Calculated properties

- Fe2BaSbAs in I4mm, no. 107: r2SCAN meta-GGA (remark: doubtful: the cells may be in different spin or electronic states, so their differences needn't come from the stated change) lowest zone-center optical phonon frequency (negative if imaginary) 89.90 cm^-1
- ZnS in P63mc, no. 186, ε_biax = +1% in the (0001) plane: PBEsol0 calculated band-gap energy 3.80 eV; vs experimental value: unstrained ZnS (phase not stated): band gap = 3.6 eV (300 K)
- SnNa2GeI6 in R3, no. 146: DFT-LDA calculated band-gap energy 1.15 eV
- VLi2KO4 in I-42m, no. 121, at p = 2.5 GPa: GGA-PBEsol (remark: without LO-TO splitting) highest optical phonon frequency at Γ 827 cm^-1
- Ti2CuAl in Amm2: rev-vdW-DF2 average DOS within approximately ±0.2 eV of the Fermi level 1.251 states/eV per atom, mean magnitude of the group velocity on the Fermi surface 1.895 10⁵ m/s
- PdPtCa2 in P4/mmm, no. 123: PET-OMat-S (machine-learned potential) E_f -0.76 eV atom⁻¹
- Hg2PbS3 in Cc, no. 9, same cell size and shape as CdHg2S3: r2SCAN meta-GGA (remark: doubtful: a control may not isolate what it is meant to, or may not be quite as described; without LO-TO splitting) highest optical phonon frequency at Γ 359 cm^-1
- Cu8Ag in I4/mmm, no. 139: r2SCAN+rVV10 E_f 0.05 eV atom⁻¹
- Al4SrO7 in C2/c, no. 15, -2% [010] uniaxial strain: GGA-PBEsol E_strain 2.500 meV atom⁻¹, σ (uniaxial, tension positive) -2.993 GPa
- Cu3AsS4 in P-43m: AM05 volume 18.0 Å³/atom; vs experimental value: Cu3AsS4 (Pmn21): volume = 18.46 Å³/atom (diffraction)
- Fr2CsHF2 in C2/m: r2SCAN meta-GGA mean bond length at the Fr site for 6-fold coordination 3.114 Å, mean bond length at the Cs site for 6-fold coordination 3.104 Å
- BaIr2O6 in P-31m: r2SCAN meta-GGA volume 15.2 Å³/atom
- AcNaSeTe in R3m, no. 160: PET-OMat-S (machine-learned potential) lowest zone-center optical phonon frequency (negative if imaginary) 77.73 cm^-1
- Al2CO in R-3m, +0.75% biaxial strain in the (10-10) plane: r2SCAN meta-GGA calculated band-gap energy 1.10 eV
- AlGa2In2P5 in I-4m2, no. 119: r2SCAN meta-GGA (remark: without LO-TO splitting) highest optical phonon frequency at Γ 441 cm^-1
- GaCu2ScO4 in P-3m1, no. 164: PET-OMat-S (machine-learned potential) G_Hill 42.96 GPa, isotropic Young's modulus in the Voigt–Reuss–Hill (VRH) scheme 116.9 GPa, C11 195.7 GPa, C12 76.37 GPa, C13 96.88 GPa, C33 393.0 GPa